DFT results

PBEsol gives Cd1 O2 Zn1 [#31] a volume per atom of 13.7 Å^3/atom.
PBE gives Ag1 Co5 In4 Ni1 Pd1 [#25] a volume per atom of 17.1 Å^3/atom.
LDA predicts that Al4 P3 Sb1 [#25] has a volume per atom of 21.9 Å^3/atom.
MACE-MPA-0 (machine-learned potential) gives Ir1 Pt4 [#87] a volume per atom of 15.3 Å^3/atom.
PBE predicts that Al2 As1 Ga8 P3 Sb6 [#1] has a volume per atom of 26.3 Å^3/atom.
PBE gives Hf3 N2 Zr1 [#38] a volume per atom of 15.7 Å^3/atom.
PBEsol predicts that alpha-GeTe [#160] has a volume per atom of 27.4 Å^3/atom. Measurements on GeTe (Fm-3m) find a volume of 27.27 Å³/atom (diffraction).
PBEsol predicts that Ni3Sn-type Mg3Cd has a volume per atom of 21.1 Å^3/atom.
MACE-MPA-0 (machine-learned potential) gives SnGeSi4O12 [C222] a volume per atom of 15.6 Å^3/atom.
rSCAN gives C1 Ge1 Mg1 S1 [#25] a volume per atom of 16.7 Å^3/atom.
PBEsol predicts that CoAu [P4/mmm] has a volume per atom of 13.8 Å^3/atom.
r2SCAN+D3(BJ) gives Si2CGe [I-42d] a volume per atom of 14.8 Å^3/atom.
PBEsol predicts that Al3 Ru2 [#139] has a volume per atom of 13.5 Å^3/atom.
PET-MAD-S 1.6 (machine-learned potential) gives Al4 Cu1 Ir1 [#97] a volume per atom of 15.1 Å^3/atom.
MACE-MPA-0 (machine-learned potential) predicts that orthorhombic perovskite CdSnO3 has a volume per atom of 12.5 Å^3/atom.
r2SCAN+rVV10 predicts that scheelite-type PbMoO4 has a volume per atom of 14.7 Å^3/atom. Measurements on it find a volume of 14.90 Å³/atom (diffraction).
PET-OMat-S (machine-learned potential) predicts that Br1 Cl5 Cs2 Ge1 Sn1 [#47] has a volume per atom of 34.0 Å^3/atom.
SevenNet-l3i5+D3(BJ) (machine-learned potential) gives 3R-MoSSe a volume per atom of 18.3 Å^3/atom.
PBEsol gives Ag1 Au1 In2 Sn1 [#38] a volume per atom of 21.6 Å^3/atom.
MACE-MPA-0+D3(BJ) (machine-learned potential) predicts that Al1 Ga2 In1 O8 Zn2 [#8] has a volume per atom of 11.1 Å^3/atom.
PBEsol gives Ge1 Ni2 Si1 [#11] a volume per atom of 12.5 Å^3/atom.
PBE+D3(BJ) gives Pt1 S2 [#164] a volume per atom of 17.2 Å^3/atom. In experiments on Pt1 S2 (P-3m1), the volume is 18.26 Å³/atom (diffraction).
r2SCAN+rVV10 gives FeCoMn2 [F-43m] (remark: doubtful) a volume per atom of 12.9 Å^3/atom.
PBE+D3(BJ) gives Nb1 S2 Se2 Sn1 [#8] a volume per atom of 22.5 Å^3/atom.